First-principles data

At the DFT-r2SCAN level, wurtzite gallium nitride shows a volume of 11.4 Å³/atom. Experimentally, it has a volume of 11.52 Å³/atom (diffraction).
According to GFN1-xTB (tight binding), Ge5Si7 (space group P3m1) (-1% uniaxial strain along [1-100]) has a volume of 22.8 Å³/atom.
According to DFT-PBEsol, cubic perovskite cesium lead bromide (uniaxial strain ε = +3% along [110]) has a volume of 40.6 Å³/atom. In experiments on unstrained CsPbBr3 (Pm-3m), the volume is 40.45 Å³/atom (diffraction).
According to DFT-PBEsol, InAl5N6 (space group Cm) (+2.4% biaxial strain in the (100) plane) has a volume of 11.5 Å³/atom.